Within r²SCAN, ordered Mo0.5W0.5C (#164) is found to have a computed energy gap of 0.00 eV. Measurements on Mo0.5W0.5C (hexagonal, P-6m2) find a band gap of 0 eV (a metal, no gap).
ordered Cd0.5Hg0.5S (#115) was studied in HSE, where its computed energy gap equals 1.30 eV.
beryllium (#194) (external pressure of 4.5 GPa) was studied in GGA-PBE, where its computed energy gap equals 0.00 eV. Measurements on Be (P63/mmc) at ambient pressure find a band gap of 0 eV (a metal, no gap).
ordered In0.5Al0.5P (#166) (same cell size and shape as InGaP2) was studied in WC, where its computed energy gap equals 0.00 eV. Experimentally, In0.5Al0.5P (alloy, F-43m) has a smallest direct gap of 2.61 eV (film, 6e+17 carriers per cm³, p-type cladding layer in laser structure, photoreflectance).
wurtzite aluminum nitride (#186) (external pressure of 6 GPa) was studied in PBE0@PBE, where its computed energy gap equals 6.45 eV. Experiment gives AlN (wurtzite, P63mc) at ambient pressure a band gap of 6.2 eV (300 K, direct).
Within GW (G₀W₀@PBE), rock-salt RbH (Fm-3m) is found to have a computed energy gap of 5.22 eV. As measured, it has a band gap of 4.91 eV (powder, optical transmission).
lithium barium fluoride (#221) was studied in GW (G₀W₀@PBE), where its computed energy gap equals 9.88 eV. Measurements on it find an optical gap of 10.08 eV (single crystal, VUV absorption edge).
magnesium germanide (#140) was studied in SCAN, where its computed energy gap equals 0.00 eV. When Mg2Ge (Fm-3m) is measured, the band gap is 0.54 eV (polycrystal).
Within HSE06@PBE, RbO3Br (#160) is found to have a computed energy gap of 5.26 eV.
Within GGA-PBEsol, L12 hafnium trialuminide is found to have a computed energy gap of 0.00 eV. In experiments on HfAl3 (I4/mmm), the band gap is 0 eV (metallic, no gap).
AlBNAs (R3m) (at 4 GPa) was studied in HSE, where its computed energy gap equals 0.92 eV.
Within LAK, CuAu-ordered In0.5Ga0.5P (#115) is found to have a computed energy gap of 1.64 eV. Experimentally, In0.5Ga0.5P (phase not stated) has a band gap of 1.8 eV.